Calculations on Sr2YTaO6 (P21/c) with BLYP yield a volume of 14.8 Å³ per atom. In the lab, Sr2YTaO6 (P21/c) shows a volume of 14.04 Å³/atom (293 K, diffraction).
Calculations on demicheleite-(Cl) (bismuth sulfochloride) with PBE0 (remark: it relaxed far from the starting structure) yield a volume of 28.7 Å³ per atom. As measured, BiSCl (Pnma) has a volume of 25.79 Å³/atom (diffraction).
Calculations on Bi1 Cu3 S3 (#19) with r²SCAN+rVV10 yield a lattice constant a of 6.608 Å, a lattice constant b of 7.493 Å and a lattice constant c of 10.510 Å. In the lab, Bi1 Cu3 S3 (P212121) shows a = 6.706 Å (300 K, powder XRD, on the paper's own axes).
Calculations on CsCl-type thallium iodide with PBE+D3 (remark: without LO-TO splitting) yield a highest zone-center phonon frequency of 33 cm⁻¹. When TlI (Pm-3m) is measured, the zone-centre TO phonon is 53 cm⁻¹ (CsCl type, infrared absorption).
With AM05, we obtain for NaCl-type strontium sulfide a lattice constant a of 5.998 Å. Measurements on it find a = 6.02 Å (298 K).
With optB86b-vdW, we obtain for zinc-blende silicon carbide a volume of 10.5 Å³ per atom. In experiments on it, the volume is 10.35 Å³/atom (diffraction).
With r2SCAN, we obtain for monoclinic potassium chlorate a formation energy of -0.81 eV per atom. As measured, it has a formation enthalpy of -397.7 kJ/mol, or -0.8244 eV/atom (298.15 K, National Bureau of Standards evaluation of thermochemical measurements).
With r2SCAN, we obtain for KBOC (#160) a cohesive energy of 6.03 eV per atom.